DFT results

Task: estimate the r²SCAN+rVV10 result for RbSeO2F (Pnma).
Answer: mean atomic volume 17.9 A^3/atom

Task: estimate the HSE result for rhombohedral K2Sn2O3 (R-3m).
Answer: mean atomic volume 21.6 A^3/atom
In experiments on it, the volume is 21.28 Å³/atom (diffraction).

Task: estimate the r²SCANh result for ScV$_2$O$_6$ (#8).
Answer: mean atomic volume 11.1 A^3/atom

Q: What does r²SCAN give for PrZnSn (#62)?
A: The mean atomic volume is 24.6 A^3/atom.